First-principles data

When Ca2NI (R-3m) is calculated with DFT-HSE06, the theoretical least direct gap is 3.46 eV.

We ran DFT-HSE06 on LaBaSbSe (No. 216) and found that its theoretical least direct gap is 0.76 eV.

Measurements on TaBiBa2O6 (R-3) find a band gap of 3.2 eV (film, 40 nm, optical absorption). When monoclinic TaBiBa₂O₆ is calculated with DFT-HSE06, the theoretical least direct gap is 3.60 eV.

We ran DFT-HSE06 on SbOBr (No. 12) and found that its theoretical least direct gap is 2.86 eV.